crystal, symmetry, case, method, remark, result, experiment
tetragonal BaAu3Ga, "I4mm, tetragonal", -, optB88-vdW, -, electronic density of states near the Fermi level (within about 0.2 eV) 0.444 states/eV per atom, -
tetragonal NaInF2Cl2, "P4/mmm, tetragonal", -, RS-DDH, -, strong-absorption edge at α = 10 × 10⁴ cm⁻¹ 7.392 eV; spectral reflectance at 589 nm 3.813 %; RI at 589 nm 1.485; extinction coefficient k at 589 nm 0.000; RI at 193 nm 1.653; extinction coefficient k at 193 nm 0.000, -
rhombohedral NbO2 (niobium(IV) oxide), "R3m, rhombohedral", -, LDA, -, electronic density of states near the Fermi level (within about 0.4 eV) 0.607 states/eV per atom, -
monoclinic AsFCl2, "Cm, monoclinic", at 6 gigapascals, DD-RSH-CAM, -, calculated minimum direct band gap 4.891 eV, -
cubic MgHfPd2, "Fm-3m, cubic", -, r2SCAN, -, electronic density of states near the Fermi level (within about 0.2 eV) 0.537 states/eV per atom; ⟨v_F⟩ 6.423 10⁵ m/s; modulus of rigidity (Hill average) 44.57 GPa; E_VRH 121.0 GPa; second-order elastic constant C11 182.4 GPa; second-order elastic constant C12 121.9 GPa, -
monoclinic Cs2K3NaH4F2, "C2, monoclinic", -, r2SCAN+D4, -, lowest zone-center optical phonon frequency (negative if imaginary) -38.06 cm-1; ε_∞ (isotropic average) 2.489; directionally averaged long-wavelength refractive index 1.578, -
tetragonal Sr2Cu2ZnO2S2, "I4/mmm, tetragonal", -, HSE06, -, calculated energy gap 2.29 eV, band gap 2.7 eV
monoclinic Mg2Sc2MoWO8, "C2/m, monoclinic", -, r2SCAN, not the ground state; without LO-TO splitting, maximum zone-center phonon frequency (no LO-TO splitting) 656 cm-1, -
tetragonal ScMn2Si2, "I4/mmm, tetragonal", -, PBEsol, doubtful: it relaxed to a cell whose proportions differ from the given one's by over 8%, electronic density of states near the Fermi level (within about 0.4 eV) 0.643 states/eV per atom; spin polarization near E_F 11.22 %; largest local magnetic moment (spin contribution) 1.736 μ_B, -
cubic Cs2MoBr6, "Fm-3m, cubic", -, AM05, -, electronic density of states near the Fermi level (within about 0.2 eV) 0.668 states/eV per atom; spin polarization near E_F 100 %; largest local magnetic moment (spin contribution) 1.614 μ_B, -
chalcopyrite-type zinc germanium diphosphide, -, -, r2SCAN, -, length of lattice vector a 5.445 Å; c-axis length 10.73 Å; ρ_calc 4.177 g/cm^3; average nearest-neighbor distance 2.339 Å, "a = 5.466 Å, density 4.17 g/cm³ (chalcopyrite)"
pyrite-type platinum dibismuthide, -, -, PET-MAD-S 1.6 (machine-learned potential), -, volume 25.8 Å³/atom, volume 25.09 Å³/atom (diffraction)
MgCd2Zn5S8, P3m1, -, r2SCAN, -, "ρ_calc 4.049 g/cm^3; average nearest-neighbor distance 2.368 Å; length of lattice vector a 3.906 Å; c-axis length 25.84 Å; ⟨d_NN⟩ (S site, 4-fold coordination) 2.405 Å", -
hexagonal K6AgAuO2, "P-6m2, hexagonal", -, SevenNet-0 (machine-learned potential), -, volume 33.2 Å³/atom, -
rhombohedral CsMg2Cd2P3, "R-3m, rhombohedral", -, SCAN+rVV10, -, conduction-band effective mass 0.33 m_0, -
tetragonal Mn2FeOsSi8, "I4/mmm, tetragonal", -, AM05, doubtful: it includes the strain energy of another functional's geometry, enthalpy of mixing ΔH_mix from the P4/mmm end members MnFeSi4 and MnOsSi4 12.06 meV/atom, -
orthorhombic Ca2ZnO3, "Immm, orthorhombic", -, BEEF-vdW, -, bulk modulus B_0 98 GPa, -
Cd3MgS2Se2, R3m, -, r2SCAN, -, formation enthalpy -0.97 eV atom⁻¹, -
HfSe3, P21/m, +2.25% shear strain between [100] and [010], optB88-vdW, -, strain energy per atom 1.039 meV/atom; stress in shear 0.606 GPa, -
MgMoO4, P21/c, -, r2SCAN, without LO-TO splitting, maximum zone-center phonon frequency (no LO-TO splitting) 1017 cm-1, -
CuAu-ordered GaAlAs2, "P-4m2, tetragonal", at 3 gigapascals, PBEsol, -, volume 21.9 Å³/atom, -
Pt2CuGa, P4/mmm, -, r2SCAN+rVV10, -, volume 13.8 Å³/atom, -
orthorhombic Co2N (dicobalt nitride), "Pnnm, orthorhombic", -, HISS, doubtful: it relaxed to a cell whose proportions differ from the given one's by over 8%, lowest zone-center optical phonon frequency (negative if imaginary) -754.2 cm-1, -
tetragonal Li4OBr2, "I4/mmm, tetragonal", -, HSE06, without LO-TO splitting, maximum zone-center phonon frequency (no LO-TO splitting) 534 cm-1, -